Formula; Symmetry; System; measured; Functional; Computed E_gap [eV]
zincblende gallium(III) phosphide; F-43m, #216; (110) facet, 13.5 Å thick; bulk GaP (F-43m): band gap 2.26 eV (300 K); HSE06@PBE; 1.59
theta-aluminium oxide; -; (100) facet, 22.9 Å thick; bulk Al2O3 (θ, C2/m): band gap 7.4 eV; HSE06@PBE; 6.16
orthorhombic CsCNS; Pnma, #62; -; -; PBE0@PBE; 6.17
monoclinic MnZnCl4; C2/m, #12; -; -; B3LYP; 4.43
alpha-HGaO2; Pnma, #62; (010) facet, 7.4 Å thick; HGaO2 (Pnma): band gap 4.9 eV (nanostructure, UV-vis absorption); HSE06@PBE; 4.30
tetragonal ZrCuSn2; P4/nmm, #129; (100) facet, 4.1 Å thick; -; vdW-DF-C09; 0.00
PtS2; P-3m1; sheet, 3 layers; PtS2 (1T layered, P-3m1): band gap 1.03 eV (few layers, film, 3.8 nm, 77 K, STS); HSEsol; 1.02
GaAlO3; R3c; (11-20) surface, 4.9 Å film; GaAlO3 (alloy, R-3c): band gap 6.45 eV (film, XPS energy-loss onset); DFT (PBE); 2.04
monoclinic GeSi3O8; P2/m, #10; -; -; PBE+D3; 3.43
monoclinic Mg2ZnCd3O6; Cm, #8; -; -; HSE06@PBE; 2.08
W6Mo; C2/m; (110) surface, 8.7 Å film; -; DFT (PBEsol); 0.00
monoclinic GeCN2O; Cc, #9; -; -; DFT (PBE); 4.06
trigonal LaScTe3; P3m1, #156; -; -; PBE0; 2.37
scheelite-type hafnium germanate; -; (001) facet, 10.6 Å thick; -; DFT (PBE); 3.54
monoclinic ZrO2; P21/c; -; band gap 5.3 eV; DFT (PBE); 3.66
rocksalt tin(II) selenide; -; -; SnSe (orthorhombic distorted rocksalt): band gap 0.9 eV; HSEsol; 0.18
PtAl2; I4/mcm; (100) surface, 15.2 Å film; bulk PtAl2 (Fm-3m): band gap 0 eV (a metal, no gap); DFT (PBEsol); 0.00
orthorhombic Ag2CuSn; Pmn21, #31; (100) facet, 6.9 Å thick; -; DFT (r2SCAN); 0.00
Ga2PAs; Pmc21; (110) surface, 3.4 Å film; bulk GaP0.5As0.5 (alloy, F-43m): band gap 2.05 eV; HSE06@PBE; 2.72
rocksalt aluminum nitride; -; (001) facet, 22.2 Å thick; bulk AlN (wurtzite, P63mc): band gap 6.2 eV (300 K, direct); DFT (PBEsol); 3.36
rhombohedral aluminum trifluoride; -; -; band gap 11.0 eV (approximate value); HSE03; 9.89
orthorhombic Ta2WMo3; Amm2, #38; (010) facet, 6.9 Å thick; -; DFT (PBE); 0.00
rhombohedral Au4Ag; R-3m, #166; -; -; DFT (PBE); 0.00
ilmenite-type zinc metastannate; -; -; optical gap 3.7 eV (at an unstated temperature, by optical absorption); DFT (PBEsol); 1.48
rhombohedral Li4SrP2; R-3m, #166; -; -; PBE0@PBE; 2.31
SiP2; Pbam; sheet, 1 layer; bulk SiP2 (Pbam): optical gap 1.89 eV (300 K, optical absorption); rev-vdW-DF2; 1.33
chalcopyrite copper gallium telluride; -; -; band gap 1.24 eV (chalcopyrite, direct); RPBE+D3; 0.48
rhombohedral Sb2SeTe2; R3m, #160; freestanding sheet, 2 monolayers; bulk Sb2SeTe2 (alloy, R-3m): band gap 0.24 eV (300 K, infrared transmission); r²SCAN+D4; 0.48
Sn2GeSi; R3m; -; -; hybrid DFT (HSE06); 0.55
tetragonal Cd3S2Te; I-4m2, #119; -; -; DFT (PBE); 0.50
monoclinic niobium diarsenide; C2/m, #12; -; band gap 0 eV (a metal, no gap); DFT (r2SCAN); 0.00
monoclinic In2AlPAs2; Cm, #8; (010) facet, 4.1 Å thick; -; hybrid DFT (HSE06); 2.41